Computed values

Task: estimate the r2SCAN result for Hg2Mg (I4/mmm).
Answer: mean ε2 of the transitions between bands from 800 to 2500 nm 47.5, mean absorption of a small sphere in water from 700 to 1350 nm 2.6 μm² per μm³ and mean absorption of a small sphere in water from 400 to 700 nm 8.3 μm² per μm³

Q: What does HSE06 give for K2Te3 (Pnma)?
A: The theoretical band gap is 1.26 eV.

Task: estimate the r2SCAN result for Cu2Sn2Sr (C2/m).
Answer: phonon-limited resistivity at 300 K 19.2 μΩ cm

Q: What does r2SCAN give for AlCaO4Y (Cmcm)?
A: The density is 4.67 g/cm³, the energy above competing phases is 27 meV/atom and the cohesive energy is 6.51 eV/atom.

Q: What does r²SCAN+rVV10 give for Li3BN2 (C2/m) (remark: without LO-TO splitting)?
A: The top optical phonon is 1727 cm-1.

Task: estimate the r²SCAN+rVV10 result for Ag5Cl5Hg4P8 (C2/m).
Answer: net moment 0.00 μB/atom

Q: What does r²SCAN, of the electrons alone give for LaLiO4Ti (P4/nmm)?
A: The refractive index is 2.139 and the birefringence is 0.079.

Q: What does r2SCAN give for AgZnF3 (R-3c)?
A: The volume is 12.4 Å³/atom.
Experiment gives AgZnF3 (Pm-3m) a volume of 11.77 Å³/atom (diffraction).